Simulation summary

monoclinic MgCd2C3N6 (space group C2/m)
functional: DFT (r2SCAN)
volume: 12 Å³ per atom

orthorhombic TiWN2 (space group Imm2)
functional: DFT (PBE)
volume: 10 Å³ per atom

Pd2CoCuIn8 (space group P422)
functional: PET-OMat-S (machine-learned potential)
volume: 20 Å³ per atom

monoclinic SnPtS4 (space group C2/m)
functional: PBE+D3(BJ)
volume: 21 Å³ per atom

rhombohedral NaBiSSe (space group R3m)
functional: PET-OMat-S (machine-learned potential)
volume: 26 Å³ per atom

monoclinic Ca4F6BrCl (space group Pm)
functional: DFT (PBE)
volume: 18 Å³ per atom

Ba2ZrPbO6 (space group Fm-3m)
functional: MACE-MPA-0+D3(BJ) (machine-learned potential)
volume: 16 Å³ per atom

monoclinic IrRu (space group C2/m)
functional: DFT (PBEsol)
volume: 14 Å³ per atom

tetragonal Pb2SSe (space group P4/nmm)
functional: SevenNet-l3i5 (machine-learned potential)
volume: 29 Å³ per atom

Cd12Se9TeS2 (space group Cm)
functional: DFT (PBE)
volume: 30 Å³ per atom

monoclinic La2YAlO6 (space group P21)
functional: SevenNet-0 (machine-learned potential)
volume: 15 Å³ per atom

rhombohedral Sr2HfZrO6 (space group R3m)
functional: DFT (PBEsol)
volume: 14 Å³ per atom

B1 lithium chloride
functional: r2SCAN+D3(BJ)
volume: 16 Å³ per atom
lab value: volume = 17.00 Å³/atom (diffraction)

In8AlGaSb10 (space group Cm)
functional: DFT (r2SCAN)
volume: 34 Å³ per atom

monoclinic NbVW2S7Se (space group Pm)
functional: GFN1-xTB (tight binding)
volume: 16 Å³ per atom

PbGeSi (space group Cm)
functional: DFT-LDA
volume: 27 Å³ per atom